beta-AlPt by PBE -> calculated E$_{gap}$ 0.00 eV [experimental value: AlPt (P213): band gap 0 eV (a metal, no gap)]
tetragonal CoNaS$_{2}$ (space group No. 140) by r2SCAN -> calculated E$_{gap}$ 0.00 eV
orthorhombic AlRb$_{3}$As$_{2}$ (space group No. 72) by r2SCAN+rVV10 -> calculated E$_{gap}$ 0.68 eV
cubic ReHgCuO$_{4}$ (space group No. 216) by HSE06 -> calculated E$_{gap}$ 3.22 eV
orthorhombic XeO$_{2}$F$_{2}$ (space group No. 42) by HSE06 -> calculated E$_{gap}$ 4.66 eV
rhombohedral Ni$_{9}$Re$_{2}$La (space group No. 166) by r2SCAN -> calculated E$_{gap}$ 0.00 eV
monoclinic Cr$_{2}$FeNaO$_{8}$ (space group No. 12) by PBE -> calculated E$_{gap}$ 0.84 eV
KCu5S3 (space group P2/m) by HSE06 -> calculated E$_{gap}$ 1.08 eV
orthorhombic zinc(II) oxide (space group No. 62) by PBE -> calculated E$_{gap}$ 0.94 eV [experimental value: ZnO (P63mc): band gap 3.2 eV (bulk)]
LiSbO3 (space group Pnna) by r2SCAN -> calculated E$_{gap}$ 3.18 eV
monoclinic PtNiNa$_{4}$P$_{4}$ (space group No. 12) by r2SCAN -> calculated E$_{gap}$ 0.00 eV
BeAl2S4 (space group Pnma) by r2SCANh -> calculated E$_{gap}$ 3.40 eV
rhombohedral Cu$_{4}$LiAs$_{2}$ (space group No. 166) by r2SCAN -> calculated E$_{gap}$ 0.00 eV
orthorhombic Ir$_{2}$NiTa (space group No. 63) by r2SCAN -> calculated E$_{gap}$ 0.00 eV
cubic cesium sodium indium chloride (space group No. 225) by HSE06 -> calculated E$_{gap}$ 4.51 eV [experimental value: optical gap 4.9 eV (powder, UV-vis absorption)]
CsTaSe5 (space group Cmc21) by r2SCAN+rVV10 -> calculated E$_{gap}$ 0.81 eV